Compound & Space group & System & Method & Remark & Highest phonon wavenumber at q = 0 (without LO–TO splitting) [cm⁻¹] & observed \\
\hline
Pb5HgSTe5 & No. 8 & - & PET-OMat-S (machine-learned potential) & without LO-TO splitting & 192 & - \\
cubic BaMoO3 & - & at 10 GPa & r²SCAN & without LO-TO splitting & 605 & - \\
Fe2CoPd & No. 123 & -4.5% biaxial strain in the (001) plane & EAM (force field) & without LO-TO splitting & 289 & - \\
In3GaTe4 & I-42m & - & r²SCAN & without LO-TO splitting & 205 & - \\
CoNiSi & F-43m & - & PET-OMat-S (machine-learned potential) & without LO-TO splitting & 324 & - \\
PbGeP2 & No. 156 & - & PBE+D3(BJ) & without LO-TO splitting & 405 & - \\
ZrMoN2 & No. 164 & - & SevenNet-l3i5 (machine-learned potential) & without LO-TO splitting & 404 & - \\
MgLa2S4 & Fd-3m & at 3 GPa & GGA-PBEsol & without LO-TO splitting & 319 & - \\
Pt2Au & No. 164 & - & EAM (force field) & without LO-TO splitting & 130 & - \\
InGaPSb & No. 160 & - & GGA-PBEsol & without LO-TO splitting & 338 & - \\
inverse Heusler Mn2CoAl & - & +2.4% biaxial strain in the (001) plane & r²SCAN & doubtful; without LO-TO splitting & 329 & - \\
2H-SiC & P63mc & -0.5% uniaxial strain along [0001] & PET-OMAD-S (machine-learned potential) & without LO-TO splitting & 845 & unstrained SiC (3-layer polytype, F-43m): highest zone-centre phonon = 795 cm⁻¹ (Raman) \\
BaAl2SnO6 & No. 123 & - & rigid-ion Morse (force field) & without LO-TO splitting & 847 & - \\
chromium thiobromide (CrSBr) & No. 59 & at 6 GPa & vdW-DF-cx & without LO-TO splitting & 381 & CrSBr (orthorhombic layered, Pmmn) at ambient pressure: highest zone-centre phonon = 367.5 cm⁻¹ (single crystal, Raman scattering) \\
NaLi2 & No. 227 & at 2.5 GPa & PET-OMat-S (machine-learned potential) & without LO-TO splitting & 427 & - \\
ordered In0.375Ga0.625N & No. 156 & - & PET-OMAD-S+D3(BJ) (machine-learned potential) & without LO-TO splitting & 701 & - \\
Cd4SSeTe2 & No. 6 & - & optB88-vdW & without LO-TO splitting & 245 & - \\
Al4P3As & R3m & - & GFN1-xTB (tight binding) & without LO-TO splitting & 423 & - \\
pyrite-type magnesium ditelluride & - & +0.75% biaxial strain in the (111) plane & DFT-LDA & without LO-TO splitting & 235 & - \\
Pb3Zr2TiO9 & No. 38 & - & GGA-PBE & without LO-TO splitting & 750 & - \\
B3PAs2 & Imm2 & +0.8% biaxial strain in the (100) plane & GFN1-xTB (tight binding) & without LO-TO splitting & 724 & - \\
rock-salt InN & Fm-3m & - & revPBE & without LO-TO splitting & 245 & InN (F-43m): highest zone-centre phonon = 457 cm⁻¹ (film, Raman scattering) \\
aktashite (Cu6Hg3As4S12) & - & +1.5% uniaxial strain along [0001] & GGA-PBEsol & without LO-TO splitting & 366 & - \\
Hg2MgTe3 & P3m1 & - & MACE-MPA-0 (machine-learned potential) & without LO-TO splitting & 235 & - \\
In2Si2O7 & Fd-3m & at 6 GPa & GGA-PBEsol & without LO-TO splitting & 848 & In2Si2O7 (C2/m) at ambient pressure: highest zone-centre phonon = 1175 cm⁻¹ (infrared spectroscopy) \\
Sn2GeSi2 & R3m & - & MACE-MPA-0 (machine-learned potential) & without LO-TO splitting & 358 & - \\
wurtzite gallium mononitride & No. 186 & - & GGA-PBEsol & without LO-TO splitting & 681 & highest zone-centre phonon = 692 cm⁻¹ (300 K, inelastic x-ray scattering) \\
InAlO3 & R32 & +2.25% uniaxial strain along [0001] & GGA-PBEsol & without LO-TO splitting & 661 & - \\
Ni2SbBr & No. 115 & - & PET-OMat-S (machine-learned potential) & without LO-TO splitting & 256 & - \\
ordered Sc0.75In0.25N & No. 123 & - & PET-MAD-S 1.6 (machine-learned potential) & without LO-TO splitting & 623 & - \\
HfO2 & P42/nmc & - & GGA-PBEsol & without LO-TO splitting & 669 & HfO2 (P21/c): highest zone-centre phonon = 773 cm⁻¹ (Raman scattering) \\
MgCd2ZnSe4 & I-4 & - & PET-OMAD-S+D3(BJ) (machine-learned potential) & without LO-TO splitting & 303 & - \\